DFT results

compound & space group & system & method & remark & result & experimental value \\
\hline
Cd₅SeTe₄ & Cm, monoclinic & manganese at the cadmium position (site 1 of 5), 1 of 15 replaced & DFT-PBEsol & - & net spin moment of the cell 5 μB; largest spin moment on one atom 4.181 μB & - \\
Mn₂PAsS₆ & Cm, monoclinic & - & rev-vdW-DF2 & - & net moment 0.79 μB/atom & - \\
InGaO₃ & R3c, rhombohedral & - & DFT (LDA) & - & volume 10.7 Å³/atom & InGaO3 (P63/mmc): volume 11.42 Å³/atom (diffraction) \\
Cd3ZnSe2Te2 & P3m1 & - & DFT-PBE & doubtful: the gap is so narrow that the bands may be crossed or inverted & calculated band gap 0.04 eV & - \\